First-principles data

Calculations on CaHfPt2Sn (space group I-4m2) (on the lattice of CaTiPt2Sn) with PBEsol yield a computed energy band gap of 0.00 eV. Calculations on La2O3 (space group Pbcn) with DSH yield a computed energy band gap of 6.54 eV. In experiments on La2O3 (P-3m1), the band gap is 5.5 eV. Calculations on Cd4Zn3S6Se (space group R3m) (+1% biaxial strain in the (0001) plane) with TASK yield a computed energy band gap of 2.25 eV. With PBEsol+DMFT, we obtain for Ba$_2$Mn$_4$Pb$_3$Ge (space group Amm2, no. 38) (remark: not the ground state) a computed energy band gap of 0.00 eV. With HSE06, we obtain for Li$_2$AgBiBr$_6$ (space group R3, no. 146) (ε$_{biax}$ = +2% in the (0001) plane) a computed energy band gap of 3.58 eV. Calculations on Ga3Bi3TeSe5 (space group Cm) with evGW@r2SCAN yield a computed energy band gap of 0.32 eV. With DD-RSH-CAM, we obtain for Ca$_2$CdO$_3$ (space group P$\bar{3}$m1, no. 164) a computed energy band gap of 4.93 eV. Calculations on LaScMo10 (space group I4/mmm) with HSE03 yield a computed energy band gap of 0.00 eV. Calculations on WPt$_2$Ni (space group I$\bar{4}$m2, no. 119) (constrained to the TaPt$_2$Ni lattice) with HSE06 yield a computed energy band gap of 0.00 eV. With HSE06, we obtain for ordered Ti$_{0.5}$Zr$_{0.5}$SnBi (space group P4mm, no. 99) a computed energy band gap of 0.00 eV. Calculations on MgTiCuZn (space group F$\bar{4}$3m, no. 216) with HSE06 yield a computed energy band gap of 0.00 eV. Calculations on Tl$_3$VO$_4$ (space group Imm2, no. 44) (-1.5% axial strain in the [100] direction) with GW (G₀W₀@HSE06) (remark: doubtful: the step to a band edge, which was taken from another method's bands, may not hold here) yield a computed energy band gap of 3.77 eV. Calculations on V$_3$Ge$_2$Sn (space group P3m1, no. 156) with PBEsol (remark: doubtful) yield a computed energy band gap of 0.00 eV. Calculations on ZrGa$_2$Al (space group P4/mmm, no. 123) with r2SCAN yield a computed energy band gap of 0.00 eV. Calculations on CaReBr5Cl (space group P1) with r2SCANh (remark: not the ground state) yield a computed energy band gap of 2.46 eV. With HSE06, we obtain for Mn$_2$Fe$_4$Al$_3$Sn$_3$ (space group Imm2, no. 44) a computed energy band gap of 0.00 eV. With HSE06, we obtain for ordered Ba$_{0.25}$Sr$_{0.75}$O (space group Pm$\bar{3}$m, no. 221) (under 6 GPa) a computed energy band gap of 3.69 eV. Calculations on lithium niobite (LiNbO$_2$) (+3% axial strain along [11$\bar{2}$0] at fixed cross-section) with HSE06 yield a computed energy band gap of 2.10 eV. Calculations on LiIrS$_2$ (space group P$\bar{3}$m1, no. 164) with TPSSh yield a computed energy band gap of 1.90 eV. Calculations on ScAgCuSi (space group F$\bar{4}$3m, no. 216) with HSE06 yield a computed energy band gap of 0.00 eV. With PBEsol+DMFT, we obtain for La$_3$Fe$_2$RuCo$_6$ (space group C2/m, no. 12) a computed energy band gap of 0.00 eV. Calculations on LiCuHfBr6 (space group R3) (+2.25% shear strain between [1-100] and [0001]) with HSE06+D3(BJ) yield a computed energy band gap of 3.35 eV. Calculations on Hf3VP4 (space group P3m1) (on the lattice of Hf3TiP4) with TM yield a computed energy band gap of 0.00 eV. With HISS, we obtain for CoCuAl (space group I4mm, no. 107) (-1.2% axial strain in the [110] direction) a computed energy band gap of 0.00 eV. With HSE06, we obtain for Cs2ThBr2I4 (space group C2/m) a computed energy band gap of 4.17 eV. Calculations on V4SiS8 (space group F-43m) (on the lattice of V4SiSe8) with LDA yield a computed energy band gap of 0.00 eV. With LDA, we obtain for SrAuCuSi$_2$ (space group I$\bar{4}$m2, no. 119) (+1.6% axial strain in the [001] direction) a computed energy band gap of 0.00 eV. With HSE12s, we obtain for Pt$_2$Zn$_4$AlSi (space group P$\bar{6}$m2, no. 187) a computed energy band gap of 0.00 eV. With rVV10, we obtain for GaAl5P5As (space group Cm) a computed energy band gap of 1.56 eV. Calculations on ZrVRu$_2$ (space group P4/mmm, no. 123) with PBEsol yield a computed energy band gap of 0.00 eV. With r2SCAN, we obtain for ScInBiO$_2$ (space group I4mm, no. 107) (ε$_{biax}$ = +1.2% in the (001) plane) a computed energy band gap of 0.00 eV. Calculations on Cd5Se3Te2 (space group Imm2) (+1.6% biaxial strain in the (010) plane) with PBEsol yield a computed energy band gap of 0.38 eV. Measurements on CdSe0.6Te0.4 (hexagonal, P63mc) find a band gap of 1.55 eV (film, optical absorption).